First-principles data

* LaFeIrSi$_2$ (lanthanum iron iridium silicide) in C2: r2SCAN density 8.656 g cm⁻³, mean distance to the closest neighbouring atom 2.470 Å, unit-cell parameter a 5.792 Å, unit-cell edge length b 17.40 Å, c-axis lattice parameter 5.831 Å, conventional unit-cell parameter β 119.8 °
* Ru2HfGe2 in I4/mmm: SevenNet-l3i5 (machine-learned potential) lowest q = 0 optical phonon frequency ν$_{opt}$ (minus sign if imaginary) 23.84 cm-1
* Rb$_2$GeBr$_3$Cl$_2$I in Cm: PBEsol hole effective mass (harmonic mean over directions) 0.727 m_e
* InAlSb$_2$ (indium aluminum antimonide) in P$\bar{4}$m2, P = 2 GPa: LDA calculated energy gap 0.50 eV
* Hf$_2$Mo$_2$C$_3$ (hafnium molybdenum carbide) in R$\bar{3}$m: PET-OMat-S (machine-learned potential) (remark: without LO-TO splitting) ω$_{max}$(Γ) 611 cm-1
* ZnGa2SnO6 in R3, +1% uniaxial strain along [11-20]: HSE06 calculated E$_g$^dir 3.749 eV, strain energy per atom 0.732 meV per atom, uniaxial stress (tension positive) 2.424 GPa
* FeP (iron phosphide) in I4/mmm: PET-OMat-S (machine-learned potential) bulk modulus B$_0$ 206 GPa [measured: FeP (MnP-type orthorhombic, Pnma): bulk modulus = 205 GPa (high-pressure diffraction)]
* ZrTiPd$_2$Cu$_2$Al$_2$ in P$\bar{4}$m2, uniaxial strain ∥ [001]: +2.25%: HSE06 calculated energy gap 0.00 eV
* Al6Ge5 in R-3c: LMBJ electron effective mass m* 0.23 m_e
* InAlAsSb in P2$_1$/m, using the InAlPSb cell parameters: r2SCAN electronic density of states near the Fermi level (within about 0.2 eV) 0.303 states/eV per atom
* rutile VO2 in P42/mnm: PBEsol volume per atom 9.6 A^3/atom [measured: volume = 9.77 Å³/atom (diffraction)]
* FeIr$_4$In$_3$ intermetallic in P4/mmm: r2SCAN density 15.18 g cm⁻³, mean distance to the closest neighbouring atom 2.735 Å, unit-cell parameter a 4.276 Å, c-axis lattice parameter 6.993 Å, mean bond length between the In site and its 8 nearest neighbours 2.781 Å
* TiIr$_2$Ga intermetallic in Fm$\bar{3}$m: GAM volume per atom 14.6 A^3/atom
* chalcopyrite ZnGeAs$_2$, P = 2 GPa: mBJ calculated E$_g$^dir 1.206 eV [measured: ZnGeAs2 (I-42d) at ambient pressure: band gap = 1.15 eV]
* In$_3$GaSb$_4$ (indium gallium antimonide) in P$\bar{4}$m2: HSE06 calculated energy gap 0.26 eV
* Ir6InAl in P4/mmm: HSE06 volume per atom 14.6 A^3/atom
* BaSmFe2O5 in P4/mmm: PBEsol formation energy per atom -2.21 eV atom⁻¹
* PdAuGa$_2$ intermetallic in P4/mmm: PBEsol (remark: without LO-TO splitting) ω$_{max}$(Γ) 185 cm-1
* CuVO3 in Im-3: SevenNet-l3i5 (machine-learned potential) volume per atom 9.9 A^3/atom
* LaZn$_4$Ga$_2$ intermetallic in Cmmm, P = 5 GPa: PET-OMat-S (machine-learned potential) bulk modulus B$_0$ 93 GPa
* Tl$_3$Bi$_3$Te$_5$Se in Cm: PBEsol bulk modulus B$_0$ 34 GPa
* Sc2InGaN4 in Pm: PET-OMat-S (machine-learned potential) volume per atom 14.3 A^3/atom
* Be$_2$Si$_2$BiAs$_3$ in C2: HSE06 volume per atom 20.6 A^3/atom
* MgTiO3 in Cmcm, on the lattice of MgSiO3: EV93 calculated energy gap 1.73 eV [measured: unstrained MgTiO3 (geikielite, R-3): band gap = 3.7 eV]